crystal  space group  observed  functional  remark  formation energy [eV per atom]
Pu4SbP3  Pm-3m  -  r2SCAN meta-GGA  -  -1.34
ZnAs2  #14  formation enthalpy = -73.61 kJ/mol, or -0.2543 eV/atom (emf of a molten-salt cell)  optB88-vdW  doubtful: it includes the strain energy of another functional's geometry  -0.11
Pd2Au2Ag3  #12  -  optB86b-vdW  doubtful: it includes the strain energy of another functional's geometry  -0.09
Hf2Zr2TaNb3Sn4  #5  -  DFT (PBEsol)  -  -0.39
LaAuO  #166  -  vdW-DF2  doubtful: it includes the strain energy of another functional's geometry  -2.39
Y5SiSe5  #12  -  r2SCAN+SOC  doubtful: it includes the strain energy of another functional's geometry  -1.99
Ca4Ir2Rh2AlGa  #5  -  PET-MAD-S 1.6 (machine-learned potential)  -  -0.67
La2Rh3Zn  #194  -  DFT (PBEsol)  -  -0.63
MgTiIrGa  F-43m  -  DFT (PBEsol)  -  -0.57
TaNb2Ge2  P4/mbm  -  MS0  doubtful: it includes the strain energy of another functional's geometry  -0.48
CdZn2S3  #160  -  PET-OMAD-S (machine-learned potential)  -  -0.74
Ag4HgGe2S7  #9  -  r2SCAN+D3(BJ)-ATM  doubtful: it includes the strain energy of another functional's geometry  -0.35